DFT results

Q: What does r2SCAN meta-GGA give for Ag(Mg) (site 2 of 5) in Mg15Sb in P-6m2, no. 187 (1 out of 45)?
A: The substitution energy is -0.38 eV.

Task: estimate the HSE06 hybrid DFT result for neutral V(Ti) (7-fold site) in Ti2Ni2Sn in P42/mnm, no. 136 (40-atom simulation cell, with respect to the elemental phases) (remark: doubtful: it includes the strain energy of another functional's geometry).
Answer: defect formation energy 3.29 eV

Q: What does HSEsol give for the (010) face of Ca2ZrO4 in Pbam, no. 55 (t_film = 19.6 Å) (remark: doubtful: it includes the strain energy of another functional's geometry)?
A: The surface energy is 1.22 J/m².

Q: What does r2SCAN-L give for Sn substituting for Cr (next to 4 Cr and 4 Ti) in TiCr2Mn in F-43m (1 in 16)?
A: The density of states within about 0.4 eV of the Fermi level is 0.800 states/eV per atom.

Task: estimate the DFT (PBEsol) result for Nb(Ta) in TiTa2B4 in Immm, no. 71 (1 out of 10).
Answer: substitution energy 0.05 eV

Q: What does r2SCAN-L give for Au(Ti) in Ti2C in I41/amd, no. 141 (1 out of 16)?
A: The density of states within about 0.4 eV of the Fermi level is 0.669 states/eV per atom.

Task: estimate the r2SCAN+rVV10 result for neutral S(i) in ordered MoS1.2Se0.8 in Cm, no. 8 (30-atom simulation cell, with respect to the elemental phases).
Answer: defect formation energy 3.31 eV

Task: estimate the OFR2 result for neutral V(Sc) (site 2 of 3) in Sc5Ru4Ga in P4/mmm, no. 123 (40-atom simulation cell, with respect to the elemental phases) (remark: doubtful: it includes the strain energy of another functional's geometry).
Answer: defect formation energy 5.14 eV

Q: What does r2SCAN+D3(BJ) give for In(Ti) in Ti2GaN in P63/mmc, no. 194 (1 out of 16)?
A: The substitution energy is 3.97 eV.

Task: estimate the r2SCAN meta-GGA result for neutral V(C) (next to 1 Si and 3 Ti) in WTiSi3C5 in P3m1, no. 156 (40-atom host supercell).
Answer: density of states within about 0.4 eV of the Fermi level 0.310 states/eV per atom

Q: What does HSE06 hybrid DFT give for ordered Cd0.25Hg0.25Zn0.5Te in Pmm2, no. 25?
A: The calculated widest gap near the Fermi level is 1.295 eV and the calculated gap between filled and empty levels is 1.295 eV.

Task: estimate the HSE06 hybrid DFT result for Ta2Mo4RuIr in Pmmm, no. 47.
Answer: energy of formation -0.15 eV per atom

Q: What does DFT-LDA give for Rh(Mg) in Mg2SiO4 in Fd-3m, no. 227 (1 out of 8) (remark: doubtful: the moment doesn't fit the electron count, so bands are partly filled on this k-mesh)?
A: The calculated widest gap near the Fermi level is 0.961 eV and the calculated gap between filled and empty levels is 0.000 eV.
As measured, undoped Mg2SiO4 (forsterite, Pnma) has a band gap of 8.8 eV (298 K, approximate value).

Task: estimate the r2SCAN meta-GGA result for cubic perovskite BaNbO3.
Answer: lattice constant a 4.099 Å, density 6.708 g/cm³, mean distance to the nearest neighbour 2.219 Å and mean distance from Nb to its 6 nearest neighbours 2.050 Å
Experiment gives BaNbO3 (Pm-3m) a = 4.039 Å (diffraction).

Q: What does r2SCAN meta-GGA give for neutral F(i) in MgCrF6 in P312, no. 149 (24-atom simulation cell, with respect to the elemental phases)?
A: The defect formation energy is 1.62 eV.

Task: estimate the vdW-DF result for In substituting for Cu in 2H-YCuO2 in P63/mmc (1 in 8) (remark: doubtful: it includes the strain energy of another functional's geometry).
Answer: substitution energy 0.55 eV